With GGA-PBEsol, we obtain for ordered Ge$_{0.5}$Si$_{0.5}$O$_2$ (space group Cmmm, orthorhombic) ((001)-plane biaxial strain: +2.4%, cell clamped out of plane) a static k value of 15.

With LDA, we obtain for cubic barium zirconium oxide (space group Pm$\bar{3}$m, cubic) ((110) in-plane biaxial strain of +1.6%) a static k value of 78. In experiments on unstrained BaZrO3 (Pm-3m), the static permittivity is 40 (ceramic, at 7 GHz).

Calculations on Al4P3As (space group P-4m2) (+1.5% biaxial strain in the (001) plane) with GGA-PBE yield a static k value of 11.

Calculations on corundum-type gallium sesquioxide ((0001) in-plane biaxial strain of -1.2%) with GGA-PBEsol yield a static k value of 14. As measured, Ga2O3 (alpha, corundum, R-3c) has a static permittivity of 12.14 (film, in the basal plane, 300 K, infrared ellipsometry with LST relation).

With GGA-PBEsol, we obtain for calcite-type cadmium(II) carbonate a static k value of 10.

Calculations on ordered Hf$_{0.5}$Zr$_{0.5}$S$_2$ (space group P2/m, monoclinic) (under +2.25% shear between [010] and [100]) with PBE+D3(BJ) (remark: doubtful) yield a static k value of 34.

With GGA-PBEsol, we obtain for wurtzite boron nitride (-1% [11$\bar{2}$0] uniaxial strain) a static k value of 7. Experimentally, unstrained BN (phase not stated) has a static permittivity of 4.15 (283 K, at 10 kHz).

Calculations on gallium monophosphide (space group R$\bar{3}$m, rhombohedral) with GGA-PBEsol (remark: doubtful) yield a static k value of 14. Experimentally, GaP (zincblende, F-43m) has a static permittivity of 11.1 (300 K).

With GGA-PBEsol, we obtain for Mg2CdZnO4 (space group R-3m) a static k value of 16.

Calculations on AuKO$_6$Se (space group P312, trigonal) (under an applied pressure of 12 GPa) with GGA-PBE yield a static k value of 8.

Calculations on B4 magnesium monoxide with GGA-PBE yield a static k value of 6. In the lab, MgO (phase not stated) shows a static permittivity of 9.9 (77 K, microwave).

With PBE+D3(BJ), we obtain for S (space group P3221) a static k value of 6. Experimentally, S (Fddd) has a static permittivity of 4.2 (289 K).

Calculations on zinc monoselenide with GGA-PBE (remark: doubtful) yield a static k value of 11. Experimentally, it has a static permittivity of 9.1 (unclamped).

With GGA-PBE, we obtain for willemite-II Si3N4 (space group I-43d) (+1% uniaxial strain along [001]) a static k value of 9. Measurements on unstrained Si3N4 (amorphous) find a static permittivity of 7.5 (298 K).

Calculations on CaF2 (space group Fm-3m) with GGA-PBEsol yield a static k value of 8. When CaF2 (Fm-3m) is measured, the static permittivity is 6.8 (fluorite, 298 K, colourless).

Calculations on SnSi3O8 (space group Cmmm) (+1.2% uniaxial strain along [100]) with GGA-PBEsol yield a static k value of 14.

With GGA-PBE, we obtain for rocksalt gallium mononitride a static k value of 73. Experimentally, GaN (wurtzite, P63mc) has a static permittivity of 10.

Calculations on SeTeW (space group P6$_3$mc, hexagonal) with r2SCAN+D3(BJ)-ATM yield a static k value of 14.

With GGA-PBEsol, we obtain for ilmenite-type lithium metaarsenate (space group R$\bar{3}$, rhombohedral) a static k value of 11.

With GGA-PBEsol, we obtain for anti-CdCl2-type dicesium oxide (space group R$\bar{3}$m, rhombohedral) a static k value of 12.

Calculations on vacancy-ordered double perovskite rubidium hexachlorotitanate(IV) (space group Fm$\bar{3}$m, cubic) with GGA-PBE yield a static k value of 9.

With r²SCAN, we obtain for Mg$_2$S$_3$Sn (space group Immm, orthorhombic) a static k value of 69.

Calculations on rocksalt magnesium monosulfide (-1.5% strain along [001], no Poisson relaxation) with GGA-PBEsol yield a static k value of 14. In the lab, unstrained MgS (rock salt, Fm-3m) shows a static permittivity of 11.

Calculations on BaC$_2$O$_6$Zn (space group R$\bar{3}$m, rhombohedral) with GGA-PBEsol yield a static k value of 12.

With GGA-PBEsol, we obtain for strontium tin oxide (space group Imma, orthorhombic) ((001) in-plane biaxial strain of -1.5%) a static k value of 18. Measurements on unstrained SrSnO3 (perovskite, Pnma) find a static permittivity of 18 (ceramic, 293 K, at 1 MHz).

Calculations on 4H-carborundum (space group P6$_3$mc, hexagonal) ((0001) in-plane biaxial strain of -2.4%) with GGA-PBEsol yield a static k value of 10. Experimentally, unstrained SiC (4H, P63mc) has a static permittivity of 9.7 (300 K).

With GGA-PBEsol, we obtain for CsCuS$_4$Y$_2$ (space group Cmcm, orthorhombic) (remark: doubtful) a static k value of 15.

Calculations on Ba$_2$FN (space group P$\bar{3}$m1, trigonal) ((0001) in-plane biaxial strain of +4.5%) with GGA-PBE yield a static k value of 37.

With PBE+D3(BJ), we obtain for zirconium disulphide (space group P$\bar{3}$m1, trigonal) ((0001) in-plane biaxial strain of -0.75%) a static k value of 37. In experiments on unstrained ZrS2 (CdI2 type, P-3m1), the static permittivity is 34.5 (in the basal plane, 298 K, from oscillator fit to reflectance, infrared reflectance).

Calculations on Al$_6$N$_8$SiZn (space group Pm, monoclinic) ((010) in-plane biaxial strain of +1.5%) with GGA-PBE yield a static k value of 9.

Calculations on silicon ditelluride (space group I$\bar{4}$2d, tetragonal) with GGA-PBEsol (remark: doubtful) yield a static k value of 12.

With GGA-PBE, we obtain for zinc monoxide (+1% [0001] uniaxial strain) (remark: doubtful) a static k value of 11. When unstrained ZnO (wurtzite, P63mc) is measured, the static permittivity is 8.5 (averaged).